Computed values

| compound | space group | system | functional | result | experimental value |
|---|---|---|---|---|---|
| antiperovskite TlTi₃C | - | constrained to the Ti₃AlC lattice | GGA-PBE | near-Fermi-level density of states (DOS, window half-width ≈ 0.2 eV) 0.789 states/eV per atom | - |
| hcp Re | P6₃/mmc | ε_[1-100] = -1.6%, uniaxial | EAM (force field) | V/N 14.6 Å3/atom | unstrained Re (P63/mmc): volume 14.71 Å³/atom (diffraction) |